Computed values

C11H15CuCl2N2O2 in P1 by r²SCAN+D3(BJ) → average volume per atom 9.6 Å³ per atom
monoclinic La4SbScSe2 in P2/m, #10 by HSE06 → average volume per atom 31.0 Å³ per atom
monoclinic Co6Rh in C2/m, #12, +0.5% biaxial strain parallel to (001) by PBEsol → average volume per atom 11.0 Å³ per atom
tetragonal AlCr2V3 in P4/mmm, #123 by PBEsol → average volume per atom 12.6 Å³ per atom
hexagonal PdS2V in P-6m2, #187 by r2SCAN → average volume per atom 15.9 Å³ per atom
monoclinic Cd3SSn3Te5 in Cm, #8 by PBEsol → average volume per atom 27.7 Å³ per atom
monoclinic NiTi2W3 in C2, #5, external pressure of 6 GPa by HSE06 → average volume per atom 15.0 Å³ per atom
tetragonal Al4Nb3 in I4/mmm, #139 by r2SCAN → average volume per atom 16.8 Å³ per atom
tetragonal FePd3Ti4 in P4/mmm, #123 by PBEsol → average volume per atom 14.4 Å³ per atom
trigonal In3Pd2 in P-3m1, #164, -3% biaxial strain parallel to (10-10) by PET-OMAD-S (machine-learned potential) → average volume per atom 19.1 Å³ per atom
Zr3TaNb8 in R3m, +0.5% biaxial strain in the (10-10) plane by PBEsol → average volume per atom 19.2 Å³ per atom
2H-vanadium ditelluride in P6_3/mmc, #194 by LDA → average volume per atom 23.3 Å³ per atom; vs experiment: VTe2 (C2/m): volume = 24.47 Å³/atom (diffraction)
cubic Mg7Sn in Fm-3m, #225, +3% biaxial strain parallel to (001) by PET-MAD-S 1.6 (machine-learned potential) → average volume per atom 23.3 Å³ per atom
RbKH2S2O6 in P1, +3% uniaxial strain along [001] by PBEsol → average volume per atom 14.4 Å³ per atom
CTe2 in Pa-3 by PET-OMat-S+D3(BJ) (machine-learned potential) → average volume per atom 33.7 Å³ per atom
MnPtNiGa in F-43m, at 12 GPa by PBEsol → average volume per atom 12.5 Å³ per atom
rhombohedral As3H4MnNS6 in R3, #146, +0.75% biaxial strain parallel to (0001) by r²SCAN+rVV10 → average volume per atom 17.8 Å³ per atom; vs experiment: unstrained As3H4MnNS6 (R3): volume = 17.63 Å³/atom (93 K, diffraction)
tetragonal NbPt3 in I4/mmm, #139, +2.4% biaxial strain parallel to (001) by PBEsol → average volume per atom 15.6 Å³ per atom; vs experiment: unstrained NbPt3 (P21/m): volume = 15.35 Å³/atom (diffraction)
Cs2KHS2O8 in C2/m by HSE06 → average volume per atom 17.8 Å³ per atom
monoclinic Au8InSn2 in C2/m, #12 by TM → average volume per atom 18.5 Å³ per atom
tetragonal Au3GeSr in P4/nmm, #129 by PBEsol → average volume per atom 21.5 Å³ per atom; vs experiment: volume = 21.52 Å³/atom (110 K, diffraction)
orthorhombic Ag2GeS3 in Cmc2_1, #36 by PBEsol → average volume per atom 21.6 Å³ per atom; vs experiment: volume = 22.06 Å³/atom (diffraction)
monoclinic C7H6N2 in P2_1, #4, external pressure of 2 GPa by r²SCAN+D3(BJ) → average volume per atom 8.3 Å³ per atom; vs experiment: C7H6N2 (P21) at ambient pressure: volume = 9.55 Å³/atom (110 K, diffraction)
BaTiS3 in P3m1 by SevenNet-l3i5 (machine-learned potential) → average volume per atom 23.9 Å³ per atom; vs experiment: BaTiS3 (P63/mmc): volume = 22.92 Å³/atom (diffraction)